Simulation summary

We ran DFT (LDA) on AsRuO₃ (No. 160) (-1.6% biaxial strain in the (0001) plane) and found that its computed bandgap energy is 0.00 eV. We ran DFT-PBE on Ti3Sn3S2O2 (C2) and found that its ρ is 5.411 g/cm³, its avg. NN distance rNN is 2.260 Å, its cell length a is 9.767 Å, its cell length b is 6.821 Å, its cell parameter along the c axis is 6.216 Å and its β (conventional cell) is 118.0 °. When Cu2BaGeO4 (P-3m1) is calculated with MACE-MPA-0 (machine-learned potential), the average volume per atom is 16.8 Å3/atom. We ran DFT-r2SCAN on CrY₃O₆ (No. 36) and found that its largest local magnetic moment (spin contribution) is 2.830 μ_B. When Hg₂SSe (No. 160) is calculated with DFT (LDA) (remark: doubtful: it includes the strain energy of another functional's geometry), the formation enthalpy is -0.24 eV per atom. In experiments on Pd (Fm-3m), the bulk modulus is 187 GPa (fcc). We ran DFT (LDA) on Pd (Fm-3m) and found that its K0 is 225 GPa. We ran DFT-PBE on NiCo₆Ca₃B₂ (No. 166) and found that its largest local magnetic moment (spin contribution) is 0.830 μ_B. In the lab, unstrained MoN (P63mc) shows a volume of 10.01 Å³/atom (diffraction). When δ3-MoN (-0.75% biaxial strain in the (0001) plane) is calculated with PET-OMAD-S (machine-learned potential), the average volume per atom is 9.7 Å3/atom. When SbFeO₃ (No. 160) (-1.5% uniaxial strain along [0001]) is calculated with r2SCAN+rVV10, the computed bandgap energy is 1.72 eV. We ran rev-vdW-DF2 on Mn₃GeO₄ (No. 8) and found that its electronic density of states near the Fermi level (within about 0.2 eV) is 0.469 states/eV per atom, its spin polarization near the Fermi level is -6.26 % and its largest local magnetic moment (spin contribution) is 4.153 μ_B. Measurements on SnCuCe (P63mc) find a saturation moment per atom of 0.3333 μB (in a saturating field, 5 K, VSM magnetisation at 80 kOe). When SnCuCe (No. 186) is calculated with DFT-r2SCAN, the net magnetization is 0.34 μB per atom. When In2Al2S3Se (Pm) (+1.5% biaxial strain in the (010) plane) is calculated with DFT-PBEsol (remark: doubtful), the electron effective mass m* is 0.36 m₀.